[PBE0+D3(BJ)] AlN [Fm-3m], pressure: 3 GPa: calculated minimum direct energy gap = 8.102 eV [expt.: AlN (F-43m): smallest direct gap = 5.93 eV (film, spectroscopic ellipsometry)]
[LDA] CdN2 [I4/mmm]: calculated minimum direct energy gap = 2.194 eV
[r2SCAN] SnCdO2 [P4mm]: calculated minimum direct energy gap = 1.316 eV
[PBE] CdBeSeTe [Pmm2]: calculated minimum direct energy gap = 0.955 eV